Task: estimate the DFT (PBE) result for a (10-10)-oriented surface of NiAs-type NiBi (14.5 Å film).
Answer: calculated bandgap 0.00 eV
When bulk NiBi (B8_1, P63/mmc) is measured, the band gap is 0 eV (a metal, no gap).

Q: What does DFT-LDA give for TaNbW2Se8 (space group Pmm2)?
A: The calculated bandgap is 0.00 eV.

Task: estimate the DFT (PBE) result for Zn4Te3S (space group P-43m).
Answer: calculated bandgap 0.98 eV

Q: What does DFT-LDA give for a (0 1 0)-oriented surface of In3P2As (space group Imm2) (18.9 Å film)?
A: The calculated bandgap is 0.52 eV.

Task: estimate the DFT (PBE) result for a (1 1 0)-oriented surface of ordered Zr0.5Ti0.5O2 (space group Pmc21) (3.6 Å film).
Answer: calculated bandgap 3.64 eV
In the lab, bulk Zr0.5Ti0.5O2 (alloy, Pbcn) shows a band gap of 3.65 eV (diffuse reflectance at room temperature).

Task: estimate the HSE06 hybrid DFT result for an ultrathin sheet of ordered GeS0.5Se0.5 (space group Pmc21) (2 layers) (remark: doubtful: the step to a band edge, which was taken from another method's bands, may not hold here).
Answer: calculated bandgap 1.82 eV
As measured, bulk GeS0.5Se0.5 (alloy, Pnma) has a band gap of 1.28 eV (optical absorption).

Q: What does HSE06 hybrid DFT give for Y3Al2InN6 (space group P3m1)?
A: The calculated bandgap is 2.23 eV.

Q: What does r²SCAN+rVV10 give for Fe2S3 (space group R-3c)?
A: The calculated bandgap is 0.00 eV.

Task: estimate the DFT (PBEsol) result for a (0 0 1)-oriented surface of CdSb-type ZnSb (4.0 Å film).
Answer: calculated bandgap 0.80 eV
As measured, bulk ZnSb (Pbca) has a band gap of 0.56 eV (298 K, from conductivity slope or optical absorption edge, not stated which).

Task: estimate the PBE+D4 result for a (1 0 0)-oriented surface of NaCuSe (space group P4/nmm) (4.0 Å film) (remark: doubtful: the gap is so narrow that the bands may be crossed or inverted).
Answer: calculated bandgap 0.03 eV

Task: estimate the DFT (PBE) result for Mg2TiSiO6 (space group Cm).
Answer: calculated bandgap 2.06 eV

Q: What does DFT-LDA give for ordered TaTeSe0.5S0.5 (space group P3m1)?
A: The calculated bandgap is 0.00 eV.

Q: What does DFT-LDA give for ordered Ta0.5Nb0.5N (space group Imm2)?
A: The calculated bandgap is 0.00 eV.

Task: estimate the HSE06 hybrid DFT result for Cs3CoF6 (space group Fm-3m) (remark: not the ground state).
Answer: calculated bandgap 0.00 eV

Task: estimate the DFT (PBEsol) result for a (0 0 1)-oriented surface of fcc La (20.6 Å film).
Answer: calculated bandgap 0.00 eV
In experiments on bulk La (Fm-3m), the band gap is 0 eV (a metal, no gap).

Q: What does DFT (PBE) give for Zr2AlP (space group Pmn21)?
A: The calculated bandgap is 0.00 eV.